Computed values

Compound, Symmetry, Case, Method, Remark, Result, experimental value
ZnWO4, P2/c, "+2.4% uniaxial strain along [001], other dimensions held", DD-r²SCANH, -, theoretical smallest direct gap 5.042 eV, -
Na2PdS2, Immm, -, WC, -, theoretical smallest direct gap 1.133 eV, -
Cs2Y2S3Te, P3m1, -3% biaxial strain in the (0001) plane, DD-RSH-CAM, -, theoretical smallest direct gap 2.443 eV, -
Zn2SnGeSb4, I-4, -, PBEsol0, -, theoretical smallest direct gap 1.202 eV, -
CsAgSnCl6, P312, +4.5% shear strain between [11-20] and [1-100], SOGGA11, -, theoretical smallest direct gap 1.935 eV, -
Ga5Al3N7P, P3m1, -, HISS+SOC, "doubtful: the k-points may have missed a band edge, or a crossing of bands", theoretical smallest direct gap 0.175 eV, -
SrCu2O2, I4_1/amd, +2% uniaxial strain along [001], HSE, -, theoretical smallest direct gap 3.161 eV, SrCu2O2 (I41/amd): band gap = 3.2 eV (p-type)
Sb2S2Se, R-3m, -1.5% biaxial strain in the (0001) plane, HSE06+D3, -, "theoretical smallest direct gap 1.031 eV; mean in-plane stress, positive in tension -1.755 GPa", "Sb2S2Se (alloy, Pnma): band gap = 1.42 eV (film, optical transmission)"
normal spinel Zn2SnO4, -, on the lattice of Zn2PbO4, HSEsol+SOC, -, theoretical smallest direct gap 2.199 eV, -
Ga4Al3Sb7, R3m, -, HISS, -, theoretical smallest direct gap 1.436 eV; hole mass (harmonic mean over directions) 0.159 m_e, -
BeO, I4/m, +1.5% biaxial strain in the (001) plane, r²SCAN50, -, theoretical smallest direct gap 11.43 eV, unstrained BeO (P63mc): band gap = 10.6 eV
CsKPdC2, P3m1, -, GGA-PBEsol, -, theoretical smallest direct gap 1.576 eV, -
MgSnP2O8, C2/m, -0.5% biaxial strain in the (100) plane, HSE, -, theoretical smallest direct gap 5.032 eV, -
CS2, Cmce, at 3 GPa, rVV10, -, theoretical smallest direct gap 2.145 eV, -
Ga4AlAs3Sb2, R3m, -2.4% biaxial strain in the (10-10) plane, HISS, -, "theoretical smallest direct gap 0.695 eV; energy relative to the unstrained cell 14.25 meV/atom; mean in-plane stress, positive in tension -3.936 GPa", -
CuYCl4, I-4, -, r²SCAN+D3(BJ)+SOC, -, theoretical smallest direct gap 3.266 eV, -
BaSrScTaO6, Cm, -, HSE, -, theoretical smallest direct gap 4.843 eV, -
CdS, R3m, "+2.25% biaxial strain in the (0001) plane, other dimensions held", r²SCAN, -, theoretical smallest direct gap 1.492 eV, unstrained CdS (P63mc): band gap = 2.42 eV
HgAlTeI, P3m1, -, HSE, -, theoretical smallest direct gap 2.722 eV, -
RbBiIn2I6, R3, -, r²SCAN, -, theoretical smallest direct gap 1.978 eV, -
NaSr2CsCl6, R3, -, DD-RSH-CAM, -, theoretical smallest direct gap 8.746 eV, -
Cu2GeS3, Imm2, -2.25% uniaxial strain along [010], HSEsol, doubtful, theoretical smallest direct gap 0.769 eV, unstrained Cu2GeS3 (Cc): band gap = 1.59 eV (exciton photoluminescence)
ordered GeSe0.5Te0.5, R3m, -, HSE, -, theoretical smallest direct gap 1.419 eV, -
PbCd4S3Se2, C2/m, -, HISS+SOC, -, theoretical smallest direct gap 2.118 eV, -
coesite (SiO2), C2/c, +0.5% biaxial strain in the (010) plane, HSE, -, theoretical smallest direct gap 7.778 eV, "unstrained SiO2 (P42/mnm): optical gap = 8.75 eV (single crystal, 290 K, optical absorption threshold)"
BaCaAsBr, R-3m, -, HSE, -, theoretical smallest direct gap 2.833 eV, -
ZrGeO4, Cmmm, -1.5% biaxial strain in the (010) plane, r²SCAN, -, theoretical smallest direct gap 2.114 eV, -
B2NP, Pmc2_1, -1.2% biaxial strain in the (100) plane, HSE, -, theoretical smallest direct gap 1.832 eV, -
BaMgB2O5, C2, -, AM05, -, theoretical smallest direct gap 4.875 eV, -
GaSBr, C2/m, on the lattice of AlSBr, DD-PBE0, -, theoretical smallest direct gap 4.360 eV, -
GaAl3As3Sb, Cm, -, WC, -, theoretical smallest direct gap 1.038 eV, -
AlSb, P4_2/mnm, -, RS-DDH, -, theoretical smallest direct gap 1.464 eV, "AlSb (zincblende, F-43m): smallest direct gap = 2.3 eV (295 K, critical point E0, electroreflectance)"